Simulation summary

HgNi6O7 [P-3m1]; r²SCAN+U; volume 10 Å^3/atom
BeMnCaP2 [P2_1/c]; r2SCAN meta-GGA; ΔH_f -0.9 eV/atom
Si3As2S3 [P1]; r²SCAN+rVV10; D_calc 2.91 g/cm3; formation energy with respect to competing phases 23 meV atom⁻¹; cohesion energy 4.17 eV/atom
Sn3Sc2N4 [P-3m1]; r²SCAN+rVV10; ΔH_f -0.7 eV/atom
Fe4CoZnO8 [F-43m]; r²SCAN+U; magnetic moment 1.2 Bohr magnetons per atom; vs lab value: Co0.5Zn0.5Fe2O4 (alloy, Fd-3m): saturation moment per atom = 0.8286 μB (nanostructure, 4 K, VSM to 10 T)
FeRbSiO4 [P2_1/c]; r²SCAN+U; ΔH_f -2.4 eV/atom
ZrFeSb [F-43m]; r2SCAN meta-GGA; D_calc 7.60 g/cm3; formation energy with respect to competing phases 117 meV atom⁻¹; cohesion energy 4.73 eV/atom; DOS at the Fermi level 0.38 per eV per atom
Ni2Pd3Cu [P4mm]; PBEsol+DMFT at 600 K with a fixed double counting; smaller of the magnetic-ion shares of the valence and conduction band edge states in DMFT, taken as 0 when no gap exists or a wide band sets it 0.00 %
ZrBaN2 [P4/nmm]; HSE06 hybrid DFT; calculated smallest valence-to-conduction band separation at the same k-point 2.07 eV; vs lab value: smallest direct gap = 1.99 eV (298 K, diffuse reflectance)
Ga9Mn12Nb4Zr2C9 [C2/m]; DFT (PBEsol) (remark: the magnetic order is undecided); magnetic moment 0.0 Bohr magnetons per atom
FeCo3Cs2Te4 (001) surface [P1]; r2SCAN meta-GGA; surface energy 0.3 J/m2
SrZnNiO3 [P21/m]; r²SCAN+U; ΔH_f -1.9 eV/atom
Ni3Ge2 [P2_1/m]; the learned potential PET-OMATPES, at its own relaxed structure and not DFT's; volume after relaxation with a machine learning potential 12.36 Å^3/atom; MLFF-predicted E_form after MLFF relaxation -0.244 eV/atom; MLIP energy above competing phases (MLIP-relaxed structures) 24 meV atom⁻¹
CuAu-type GaCuSe2; AFQMC on cohesion (with the RPA's size correction); AFQMC cohesive energy 3.54 eV/atom; proportion of the cohesion energy arising from correlation effects 47 %; vs lab value: GaCuSe2 (I-42d): cohesive energy = 3.456 eV per atom (mass spectrometry)
Mn3BaS4 [Pnma]; r2SCAN meta-GGA; ΔH_f -1.3 eV/atom
Cu3In [C2/m], no spin; r2SCAN meta-GGA; D_calc 8.60 g/cm3; cohesion energy 3.53 eV/atom; DOS at the Fermi level 0.302 per eV per atom
Ag2TlIO6 [R-3]; r²SCAN+rVV10; bulk modulus B_0 131 GPa
FeVB2O6 [P312]; r²SCAN+U; bulk modulus B_0 194 GPa
Ni2Pd5Cu4Au [Pmma]; r2SCAN meta-GGA; bulk modulus B_0 177 GPa
Ni6Zn5Al [P2/m]; r2SCAN meta-GGA; D_calc 8.43 g/cm3; formation energy with respect to competing phases 0 meV atom⁻¹; cohesion energy 3.56 eV/atom; DOS at the Fermi level 0.29 per eV per atom
ZrC2N4 [Pbcn]; r²SCAN+rVV10; magnetic moment 0.0 Bohr magnetons per atom
Zr2SnS6 [C2/m]; r²SCAN+rVV10; D_calc 4.02 g/cm3; formation energy with respect to competing phases 64 meV atom⁻¹; cohesion energy 5.07 eV/atom
AuRuTa2 [P4/mmm]; r2SCAN meta-GGA (remark: the magnetic order is undecided); largest atomic magnetic moment 0.46 μ_B; magnetization 0.06 T; abs(P(E_F)) 20 %; FM stabilisation energy against the most favourable competing order 0.0 meV per magnetic atom
AlCd2LiTe4 (103) surface [I-4]; r2SCAN meta-GGA; surface energy 0.4 J/m2